r2SCAN predicts that Co2Fe3 [C2/m] (+2.4% biaxial strain in the (001) plane) has a longest distance from Fe to its first shell of neighbours of 2.530 Å and a strain normal to the (001) plane of -1.214 %.
PBEsol gives AuCu3 [Pmm2] a density of states within about 0.2 eV of the Fermi level of 0.310 states/eV per atom, a mean Fermi velocity of 8.466 10⁵ m/s, a Drude plasma energy (mean over directions) of 7.699 eV and a resistivity times mean free path, ρλ (mean over directions) of 8.383 10⁻¹⁶ Ω m².
HSE06 gives Hf5Au [P4/mmm] a lowest optical phonon at the zone centre (negative if imaginary) of 60.14 cm⁻¹.
PBEsol predicts that AuGeAs2 [C2/m] (under 20 GPa) has a volume of 16.4 Å³ per atom.
AM05 gives Au2In [I4/mmm] a density of states within about 0.2 eV of the Fermi level of 0.325 states/eV per atom, a mean Fermi velocity of 11.23 10⁵ m/s, a shear modulus (Hill average) of 18.79 GPa, a Young's modulus (Hill average) of 53.35 GPa, an elastic constant C11 of 110.8 GPa and an elastic constant C12 of 96.09 GPa.
HSE06 gives BaLaS2F [P4/nmm] (biaxially strained by +0.5% in the (100) plane) a lowest optical phonon at the zone centre (negative if imaginary) of 14.59 cm⁻¹.
PET-OMat-S (machine-learned potential) predicts that NbMo4Si [Amm2] (+1% strain applied along the [001] axis) has a lowest optical phonon at the zone centre (negative if imaginary) of 85.51 cm⁻¹.
PBEsol gives MnGa2Sn6 [P-62m] (remark: not the ground state) a density of states within about 0.2 eV of the Fermi level of 0.582 states/eV per atom, an elastic constant C11 of 49.86 GPa, an elastic constant C12 of 77.25 GPa, an elastic constant C13 of 39.02 GPa, an elastic constant C33 of 65.97 GPa and an elastic constant C44 of 16.25 GPa.
PBEsol predicts that Sc2HfVO [P4/mmm] (at the lattice parameters of Sc2HfNbO) has a net magnetic moment of 0.26 μB per atom.
rSCAN gives TiCd2 [P6/mmm] a density of states within about 0.2 eV of the Fermi level of 0.981 states/eV per atom, a mean Fermi velocity of 2.640 10⁵ m/s, a spin polarisation near the Fermi level of 52.82 % and a largest spin moment on one atom of 1.111 μB.
r2SCAN predicts that BeHg2Zn2S5 [R3m] has a density of 5.580 g/cm³, a mean distance to the nearest neighbour of 2.303 Å, a lattice constant a of 3.856 Å, a lattice constant c of 48.63 Å and a mean distance from the Be site to its 4 nearest neighbours of 2.244 Å.
PBEsol+U gives SrCu3O4 [Cmmm] (-1.5% uniaxial strain along [010], other dimensions held) (remark: doubtful) a net magnetic moment of 0.12 μB per atom.
HISS gives MgTiF6 [Fm-3m] (at the lattice parameters of MgZrF6) a calculated band gap of 7.61 eV.
PBEsol gives BeZnS2 [Pmc2_1] a transverse speed of sound in a polycrystal of 3.652 km/s and an elastic Debye temperature of 475.0 K.
r²SCAN+D3(BJ)-ATM predicts that ordered Ga0.75Al0.25P0.5As0.5 [P3m1] (+0.8% strain applied along the [1-100] axis) has a mean electronic relative permittivity of 9.519 and a long-wavelength refractive index (mean over directions) of 3.085.
r2SCAN gives hexagonal CdS (+1.5% strain applied along the [1-100] axis) a mean transverse strain of -0.552 %.
v2-sregTM gives CdCuOS [P4/nmm] a density of states within about 0.2 eV of the Fermi level of 0.296 states/eV per atom.
TM gives ordered Ge0.5Sn0.5S1.5Te0.5 [P3m1] (biaxially strained by -1.5% in the (0001) plane) a density of states within about 0.2 eV of the Fermi level of 0.334 states/eV per atom.
HSE06 gives GaAl2N3 [I4/mmm] (-2.4% biaxial strain parallel to (001), zero out-of-plane strain) a calculated band gap of 4.32 eV. When GaAl2N3 (alloy, P63mc) is measured, the band gap is 4.87 eV (film, optical transmittance and reflectance).
r²SCAN+rVV10 predicts that Fe7Ga [I4/mmm] (biaxially strained by +3% in the (110) plane) has a net magnetic moment of 2.26 μB per atom.
HSE06 predicts that ordered Hf0.5Zr0.5O2 [P2_1/c] has a calculated smallest direct gap of 5.349 eV.
PET-OMAD-S (machine-learned potential) predicts that ordered Al0.25Ga0.75N [Pm-3m] has a volume of 9.2 Å³ per atom.
rev-vdW-DF2 predicts that LaNiBi2 [P4/nmm] has a volume of 25.9 Å³ per atom.
rVV10 gives ordered VSi0.75Ge0.25S [I-42m] (remark: without LO-TO splitting) a highest zone-center phonon frequency of 480 cm⁻¹.
PBEsol predicts that ordered ScTe1.75Se0.25 [Cm] has a volume of 25.2 Å³ per atom.
LDA predicts that Rb2GaScO4 [P2/m] has a mean electron effective mass of 0.33 electron masses.
r2SCAN gives ThSiSe [I4/mmm] (remark: without LO-TO splitting) a highest zone-center phonon frequency of 313 cm⁻¹.
r2SCAN gives CrCdGaF6 [P312] a net magnetic moment of 0.33 μB per atom.
PBEsol gives ZrZnCuIn [F-43m] (remark: without LO-TO splitting) a highest zone-center phonon frequency of 189 cm⁻¹.
PBEsol predicts that BaTaRuAs2 [I-4m2] has an elastic constant C33 of 108.3 GPa, an elastic constant C44 of 20.27 GPa, a Drude plasma energy (mean over directions) of 2.980 eV, a Drude plasma energy (in the basal plane) of 3.518 eV, a Drude plasma energy (along c) of 1.374 eV and a resistivity times mean free path, ρλ (mean over directions) of 19.24 10⁻¹⁶ Ω m².
GW (G0W0@PBEsol) predicts that KLaZr2O6 [Imm2] has a calculated smallest direct gap of 5.473 eV.
PBEsol0 gives ScBiO3 [R-3] a calculated smallest direct gap of 4.100 eV.